FeSi-type chromium monosilicide, uniaxial [110] strain of -4.5% by r²SCAN => volume 11.6 A^3/atom [experiment: unstrained CrSi (P213): volume = 12.33 Å³/atom (diffraction)]
CaVMnP₂ [I4̄m2, No. 119] by PBEsol (remark: doubtful) => volume 15.7 A^3/atom
AgBC₄N₄ (silver tetracyanoborate) [P4̄3m, No. 215], (001) biaxial strain, ε = -1.6% by GAM => volume 19.9 A^3/atom
Ti₅C₂N₃ [Immm, No. 71] by GFN1-xTB (tight binding) => volume 9.5 A^3/atom
Ca₂Ag₂GaSn₃ [Cm, No. 8], pressurized to 0.5 GPa by PBEsol => volume 22.9 A^3/atom
Ca₅Au₂ [C2/c, No. 15], uniaxial [010] strain of -2.4% by PET-OMAD-S (machine-learned potential) => volume 30.2 A^3/atom [experiment: unstrained Ca5Au2 (C2/c): volume = 31.50 Å³/atom (diffraction)]
Co₄AgTi₅ [P4/mmm, No. 123] by PBEsol => volume 13.5 A^3/atom
Hf2Ti2PdCu [Cmmm], -3.6% biaxial strain in the (001) plane by r²SCAN => volume 16.8 A^3/atom
MnCoGe [P63/mmc], -0.75% uniaxial strain along [11-20] by HSE06 (remark: doubtful) => volume 13.2 A^3/atom
TaNb₃Fe₈ [R3m, No. 160], ferromagnetic order by PBEsol => volume 12.5 A^3/atom
MgLaNi₂Sb₂ [P3̄m1, No. 164] by MS0 => volume 19.8 A^3/atom
NaHCl₂ [Pnnm, No. 58], uniaxial [010] strain of +3% by r²SCAN => volume 20.7 A^3/atom
C₆H₆BIO₂ [P1̄, No. 2], pressurized to 0.5 GPa by rVV10 => volume 11.2 A^3/atom [experiment: C6H6BIO2 (P-1) at ambient pressure: volume = 12.37 Å³/atom (193 K, diffraction)]
Nb₆V [R3̄, No. 148], (0001) biaxial strain, ε = +1.5% by r²SCAN => volume 17.5 A^3/atom
SrPbSn2O6 [P42/mcm] by r²SCAN => volume 13.4 A^3/atom
Ne [Im-3m] by HSE06+D3 (remark: doubtful: two programs disagree under rVV10) => volume 18.1 A^3/atom
In₂ScAlO₆ [C2/m, No. 12] by SevenNet-0+D3(BJ) (machine-learned potential) => volume 11.2 A^3/atom
Pb2CdBeSe4 [P3m1] by r²SCAN => volume 29.7 A^3/atom
C₅H₅ClIAs [P2₁/m, No. 11], pressurized to 3 GPa by rVV10 (remark: doubtful: the cell isn't fully relaxed) => volume 13.4 A^3/atom
V₃Te₂Se₂ [C2/m, No. 12], NM calculation by r²SCAN => volume 19.7 A^3/atom
Cd4Hf3SnO12 [P-1], -1.5% uniaxial strain along [001] by PET-OMat-S (machine-learned potential) => volume 12.6 A^3/atom
RhAgP₂O₈ [C2/m, No. 12], (001) biaxial strain, ε = +2% by PBEsol (remark: doubtful) => volume 12.3 A^3/atom
RbKCdTe [F4̄3m, No. 216] by PET-MAD-S 1.6 (machine-learned potential) => volume 38.5 A^3/atom
PdAu [R3̄m, No. 166] by MACE-MPA-0 (machine-learned potential) => volume 16.7 A^3/atom